Q: What does PBE give for an Ir3CuCo2Al6(10-10) slab (P-3m1) (d_slab = 3.6 Å)?
A: The WF is 4.38 eV.

Task: estimate the PBE result for As substituting for Se (site 2 of 3) in Sn2PtSSe5 (Cm) (20% As).
Answer: calculated energy separation between the highest filled and lowest empty states 0.000 eV

Q: What does PBE give for the (010) surface of CoAuC2Se2 (Pc) (5.6 Å film)?
A: The nearest-neighbor distance averaged over all atoms is 1.940 Å, the slab thickness d between the centres of the outermost atoms is 3.883 Å and the minimum interatomic distance is 1.902 Å.

Q: What does PBEsol give for TaVTeSe7 (P1) (remark: doubtful: it includes the strain energy of another functional's geometry)?
A: The formation energy is -0.44 eV/atom.

When the (111) surface of Ni (Fm-3m) is measured, the work function is 5.22 eV (fcc, single crystal, (111) face, thermionic emission).
Q: What does PBEsol give for a Ni(1 1 1) slab (d_slab = 4.0 Å)?
A: The WF is 5.20 eV.

Task: estimate the PBE result for NiCuAl (I4mm).
Answer: density of states N(E) averaged over approximately EF ± 0.2 eV 0.442 states/eV per atom and average band velocity magnitude at EF 6.671 10⁵ m/s

Q: What does PBEsol give for the (10-10) surface of In5AlN6 (P31m) (15.6 Å film)?
A: The nearest-neighbor distance averaged over all atoms is 2.030 Å, the slab thickness d between the centres of the outermost atoms is 14.19 Å and the minimum interatomic distance is 1.875 Å.

Q: What does PBE give for CSi5 (C2/m)?
A: The mean bond length at the C site for 4-fold coordination is 1.899 Å.

Task: estimate the PBE result for a BN(1 1 0) slab (F-43m) (d_slab = 6.4 Å).
Answer: specific surface energy 2.79 J m⁻²

Task: estimate the PBE result for TaVN (P4/nmm) (remark: without LO-TO splitting).
Answer: top zone-centre optical mode 536 cm⁻¹

Task: estimate the revTPSS result for a neutral Se-on-S antisite (site 2 of 3) in Zn5S3Se2 (Cm) (30-atom cell, from the pure elements) (remark: doubtful: it includes the strain energy of another functional's geometry).
Answer: formation energy E_f 0.27 eV

Experiment gives Mg0.2Zn0.8O (wurtzite, P63mc) a band gap of 3.58 eV (film, 300 K, UV-Vis transmittance and reflectance).
Q: What does HSE03 give for ordered Mg0.2Zn0.8O (Imm2)?
A: The calculated bandgap is 2.58 eV.

Task: estimate the PBEsol result for the (11-20) surface of MoP (P-6m2) (8.1 Å film) (remark: doubtful: it includes the strain energy of another functional's geometry).
Answer: specific surface energy 2.73 J m⁻²

Task: estimate the LDA result for a neutral N interstitial in L12 ScAl3 (Pm-3m) (32-atom cell).
Answer: density of states N(E) averaged over approximately EF ± 0.4 eV 0.339 states/eV per atom

Task: estimate the PBEsol result for ordered MgTe0.75S0.25 (Pm-3m).
Answer: transverse sound velocity vt of the polycrystalline aggregate 2.839 km/s and Debye temperature ΘD from the average sound velocity 325.2 K

Task: estimate the MACE-MPA-0+D3(BJ) (machine-learned potential) result for an In2GaAs3(1 0 0) slab (I-4m2) (d_slab = 8.4 Å).
Answer: specific surface energy 0.68 J m⁻²

Task: estimate the PBE result for an ordered Mg0.2Hg0.8Te(1 0 0) slab (I-4m2) (d_slab = 6.9 Å).
Answer: electron affinity (EA) 3.75 eV

Q: What does r²SCAN+D3(BJ) give for an ultrathin sheet of WSeTe (P6_3mc) (number of layers: 1) (remark: doubtful)?
A: The E_vac − E_VBM is 5.49 eV.

Task: estimate the HSE06@PBE result for the (110) surface of ZrSiO4 (I41/amd) (9.4 Å film).
Answer: calculated smallest valence-to-conduction band gap at the same k-point 6.403 eV

Task: estimate the PBE+D3(BJ) result for an ultrathin sheet of WSSe (P-3m1) (4L).
Answer: cleavage energy 0.62 J m⁻²

Q: What does PET-OMat-S (machine-learned potential) give for a Sb atom occupying a Mn lattice site in MnSe (R-3m) (1 out of 14)?
A: The ΔE_sub is 1.11 eV.

Task: estimate the PBE result for a Sc2GaN3(0 1 0) slab (Immm) (d_slab = 6.8 Å).
Answer: calculated bandgap 1.00 eV

Q: What does LDA give for a PdNiGaAs(0 1 0) slab (Pmn2_1) (d_slab = 16.9 Å)?
A: The density of states N(E) averaged over approximately EF ± 0.2 eV is 0.466 states/eV per atom.

Task: estimate the HSE03 result for a cubic Na2S(1 1 1) slab (d_slab = 7.5 Å).
Answer: calculated smallest valence-to-conduction band gap at the same k-point 3.074 eV

Q: What does PBEsol give for a HfTe2(0 0 1) slab (Fd-3m) (d_slab = 5.6 Å)?
A: The electron affinity (EA) is 4.74 eV.

Task: estimate the PET-OMat-S (machine-learned potential) result for TaVH (Cm).
Answer: Hill shear modulus 42.23 GPa and Young's modulus (Voigt–Reuss–Hill average) 117.3 GPa

Q: What does PBE give for ordered Mg0.5Zn0.5O (P4/mmm)?
A: The average volume per atom is 9.9 A^3/atom.

Task: estimate the PET-OMAD-S (machine-learned potential) result for a CaZn2As2(10-11) slab (P-3m1) (d_slab = 9.7 Å).
Answer: specific surface energy 0.83 J m⁻²

Q: What does PBE give for Si substituting for Al (next to 4 Ag and 8 Al) in AgAl3 (P4/mmm) (under -1% of biaxial strain in the (001) plane, 8.33% Si)?
A: The length of lattice vector a is 2.860 Å, the lattice parameter c is 8.106 Å, the mean dopant–neighbour distance over the 12 closest atoms is 2.869 Å and the lattice volume change on a per-atom basis is 0.701 %.

Q: What does MACE-MPA-0 (machine-learned potential) give for a Cd2ZnSSe2(1 0 0) slab (I-4m2) (d_slab = 10.5 Å)?
A: The specific surface energy is 0.30 J m⁻².

Task: estimate the PBEsol result for a Ni2InBi(1 0 0) slab (Pmn2_1) (d_slab = 4.0 Å).
Answer: nearest-neighbor distance averaged over all atoms 2.500 Å, slab thickness d between the centres of the outermost atoms 3.595 Å and minimum interatomic distance 2.455 Å

Q: What does PBE give for a W2MoSi6(0 0 1) slab (C222) (d_slab = 6.6 Å)?
A: The WF is 4.42 eV.